Simulation summary

Q: What does DFT-PBE give for potassium zinc antimonide (KZnSb) in P63/mmc, no. 194?
A: The volume per atom is 32.4 Å³/atom.
Experimentally, it has a volume of 31.24 Å³/atom (diffraction).

Task: estimate the DFT (r2SCAN) result for W3MnB4 in Pmm2 (no spin).
Answer: B0 345 GPa

Q: What does DFT (r2SCAN) give for Mn2Li2OTe2 in I4/mmm, no. 139?
A: The net spin moment is 0.00 μB per atom.

Q: What does r2SCAN+rVV10 give for Rb2TeS2 in Pmmn, no. 59?
A: The net spin moment is 0.00 μB per atom.